First-principles data

* Cd2SiGeN4 (I-4): r2SCAN V/N 12 Å³ per atom
* Ni3Rh (Pm-3m, No. 221): HSE06 V/N 12 Å³ per atom
* HgInAsSe (Cm, No. 8): HSE06 V/N 29 Å³ per atom
* Zr2VCN2 (Cm): r2SCAN V/N 12 Å³ per atom
* RbLiO (P4/nmm): TPSS (remark: doubtful: it relaxed to a cell whose proportions differ from the given one's by over 8%) V/N 20 Å³ per atom; vs observed: RbLiO (Pnma): volume = 17.11 Å³/atom (diffraction)
* AgZn2Al (I-4m2, No. 119): TM V/N 15 Å³ per atom
* HfMoCu (P4/nmm): HSE12 V/N 16 Å³ per atom
* ZrPtSe2Te2 (P3m1, No. 156), +1.5% [11-20] uniaxial strain: r²SCAN+D3(BJ) V/N 26 Å³ per atom
* ZrTi5O3 (P31m): AM05 V/N 13 Å³ per atom
* AgBTe2 (Cc), at 4 GPa: LDA V/N 22 Å³ per atom
* CaLiYIn (F-43m, No. 216): PBEsol V/N 26 Å³ per atom
* B3 beryllium monosulfide, 1.5 GPa: r2SCAN V/N 14 Å³ per atom